First-principles data

With DFT-PBE, we obtain for IrMnSi (Pnma, #62) a volume of 14.0 Å³ per atom.
Calculations on a neutral vacancy on the palladium sublattice in PdTeSe (P3m1, #156) (relative to the pure elements, supercell of 27 atoms) with WC (remark: doubtful: it includes the strain energy of another functional's geometry) yield a formation energy of 1.39 eV.
Calculations on RbCs2I3 (I4/mmm, #139) with PET-MAD-S 1.6 (machine-learned potential) yield a volume of 56.0 Å³ per atom.
Calculations on a two-dimensional crystal of TiZrTe2P with DFT (LDA) yield a density of states within about 0.4 eV of the Fermi level of 0.455 states/eV per atom.
Calculations on Al3Ga4InSb6As2 (Pm, #6) with DFT-PBE (remark: doubtful: it includes the strain energy of another functional's geometry) yield an energy of mixing from InGa4Al3As8 and InGa4Al3Sb8 in the Pm structure of 16.17 meV/atom.
In experiments on Ti2NaO4 (Pnma), the volume is 10.51 Å³/atom (diffraction). Calculations on Ti2NaO4 (Fd-3m, #227) with DFT-PBE yield a volume of 11.8 Å³ per atom.
With DFT-PBEsol, we obtain for a PdCoGe2(100) slab (P21, #4) (t_film = 9.5 Å) a calculated band gap of 0.00 eV.
Calculations on a phosphorus atom occupying a sulfur lattice site (site 4 of 7) in Mo2W2S7Se (Cm, #8) (1 in every 14 substituted) with DFT-r2SCAN (remark: doubtful: it includes the strain energy of another functional's geometry) yield a substitution energy of 1.89 eV.
With DFT (LDA), we obtain for a CsCNS(100) slab (Pnma, #62) (t_film = 15.9 Å) an electron affinity of 1.69 eV.
As measured, bulk HfO2 (phase not stated) has a smallest direct gap of 5.9 eV. Calculations on a rutile hafnia(001) slab (t_film = 4.8 Å) with HSE06@PBE yield a calculated smallest direct gap of 4.092 eV.
With DFT (LDA), we obtain for Pt2SnSe6 (R-3, #148) (remark: doubtful: it includes the strain energy of another functional's geometry) a formation energy of -0.39 eV per atom.
With PBE+D3(BJ), we obtain for HfVSe4 (P2/m) a formation energy of -0.96 eV per atom.